First-principles data

crystal	symmetry	method	result	measured
HfZrGe<sub>2</sub>O<sub>8</sub>	I-4m2	PBEsol	lattice constant a 6.678 Å; lattice constant c 6.253 Å; density 6.467 g/cm³; mean distance to the nearest neighbour 1.811 Å; shortest distance from Ge to its first shell of neighbours 1.749 Å; longest distance from Ge to its first shell of neighbours 1.751 Å	-
CoCO<sub>3</sub>	R-3c	PBE	volume 9.5 Å³/atom	volume 9.37 Å³/atom (diffraction)